First-principles data

Q: What does r²SCAN+rVV10 give for FeOCl (P2/c)?
A: The theoretical band gap is 1.28 eV.
In experiments on FeOCl (Pmmn), the band gap is 1.9 eV.

Q: What does LDA (VWN) give for Fe5CoZn2 (No. 55)?
A: The theoretical band gap is 0.00 eV.

Task: estimate the DFT (LDA) result for SbNS2F6 (No. 12).
Answer: theoretical band gap 2.66 eV

Q: What does DFT-r2SCAN give for Cu2HgSiO4 (No. 31) (-1.5% strain applied along the [010] axis)?
A: The theoretical band gap is 0.00 eV.

Task: estimate the DFT-HSE06 result for Pt3ZnSb2 (Cmcm) (on the lattice of Pt3BiSb2).
Answer: theoretical band gap 0.00 eV

Task: estimate the DFT-r2SCAN result for ZrIr6Al (P4/mmm) (+1% uniaxial strain along [001]).
Answer: theoretical band gap 0.00 eV

Q: What does LDA+SOC give for O (No. 136) (4 GPa)?
A: The theoretical band gap is 0.00 eV.

Task: estimate the DFT-r2SCAN result for CdZn3O4 (No. 115) ((001)-plane biaxial strain: -1.5%).
Answer: theoretical band gap 0.61 eV
In experiments on CdZn3O4 (alloy, P63mc), the band gap is 2.46 eV (film, near-band-edge luminescence).

Task: estimate the r²SCAN+D3(BJ) result for C2H4S2 (No. 33) (strained +0.75% in shear between [010] and [100]) (remark: doubtful: the cell may not be fully relaxed).
Answer: theoretical band gap 2.19 eV

Task: estimate the HSEsol result for La2GaAl2Ge (No. 187).
Answer: theoretical band gap 0.00 eV

Task: estimate the HSE06+D3(BJ) result for CBr4N2S3 (No. 33) (1 GPa).
Answer: theoretical band gap 2.21 eV

Q: What does DFT-r2SCAN give for Cs4BiSbO5 (No. 8)?
A: The theoretical band gap is 3.13 eV.